Computed values

Task: estimate the HSE result for corundum-type Mg4Ta2O9 (P-3c1) (at 6 GPa).
Answer: V/N 10.4 A^3/atom
Measurements on Mg4Ta2O9 (P-3c1) at ambient pressure find a volume of 10.82 Å³/atom (diffraction).

Task: estimate the vdW-DF2 result for Al₂SnNi₄Y (R3̄m).
Answer: V/N 17.2 A^3/atom

Task: estimate the mTASK result for C₁₄N₂H₆SeO (P1) (remark: doubtful).
Answer: m_h* (harmonic average over directions) 0.468 m_0

Q: What does GGA-PBEsol give for ordered CdSe₀.₁₂₅Te₀.₈₇₅ (Fmm2)?
A: The calculated min. direct gap is 0.551 eV.